DFT results

| crystal | symmetry | case | lab value | method | remark | calculated band gap Eg [eV] |
|---|---|---|---|---|---|---|
| MgZnGe2O6 | C2/c | - | - | HSE06 | - | 4.39 |
| cubic Al3Ti | - | +3% [110]/[001] shear strain | unstrained Al3Ti (phase not stated): band gap = 0 eV (metallic, no gap) | TM | - | 0.00 |
| In2Te | Cmcm | -1% biaxial strain in the (100) plane | - | HISS+SOC | - | 0.00 |
| CuGa3As2Te2 | P-4m2 | - | - | rSCAN | - | 0.31 |
| delafossite AgAlO2 | R-3m | +0.8% biaxial strain in the (10-10) plane | unstrained AgAlO2 (R-3m): optical gap = 3.6 eV (powder, diffuse reflectance) | r2SCAN | - | 1.77 |
| MgCu2GeSSe3 | Cm | pressurized to 2 GPa | - | r²SCAN0 | - | 2.56 |
| cubic perovskite CrBaO3 | - | - | - | r²SCAN-L | not the ground state | 0.00 |
| CdCN2 | R-3m | +3.6% [11-20]/[1-100] shear strain | - | PBEsol | - | 2.19 |